Calculated properties

filled skutterudite LaRu₄Sb₁₂ by PBEsol, Reuss's bound at 300 K -> Reuss bulk modulus at 300 K by PBEsol 102.4 GPa; vs measured: bulk modulus = 98 GPa